crystal & space group & case & method & result & measured \\
\hline
AgCa₂Cl₆Li & R3 & 1 GPa & N12 & electron band mass 0.57 mₑ & - \\
Pb3Sn2CdTe6 & C2/m & at 0.5 GPa & HSE06 hybrid DFT & lattice parameter a 19.63 Å; lattice parameter b 4.502 Å; cell parameter along the c axis 9.008 Å; crystallographic density Dx 7.462 g/cc; mean distance to the closest neighbouring atom 3.131 Å; smallest first-neighbour distance of cadmium 3.056 Å & - \\
Sc4ZrAg5 & P4/mmm & - & PET-OMAD-S (machine-learned potential) & elastic tensor component C44 50.44 GPa; polycrystalline Poisson's ratio ν (Hill average) 0.358; longitudinal wave velocity of the polycrystalline aggregate 4.284 km s⁻¹; shear sound speed (polycrystalline) 2.014 km s⁻¹; elastic Debye temperature θD 251.5 K & - \\
Co₃MnNi₃Ru & Amm2 & - & DFT (PBEsol) & volume per atom 10.9 Å³ per atom & - \\
CaFeO₂ & P4/mmm & 4 GPa & DFT (PBEsol) & calculated energy gap 0.00 eV & - \\
CoTi₆Zn & I4/mmm & - & PET-OMat-S (machine-learned potential) & lowest optical phonon frequency at Γ (imaginary shown as negative) 116.7 cm-1 & - \\
Al₂NiPt & Fm3̄m & - & SCAN & DOS within ~0.2 eV of EF 0.378 states/eV per atom; mean Fermi velocity ⟨vF⟩ 8.128 10⁵ m/s & - \\
C₁₄H₂₄Si₂ & C2/m & - & HSE06+D3 & lattice parameter a 13.92 Å; lattice parameter b 10.51 Å; cell parameter along the c axis 5.592 Å; crystallographic density Dx 1.056 g/cc; mean distance to the closest neighbouring atom 1.133 Å; conventional unit cell angle β 107.2 deg & a = 14.083, b = 10.649, c = 5.723 Å (single crystal, 173 K, single-crystal X-ray diffraction, on the paper's own axes) \\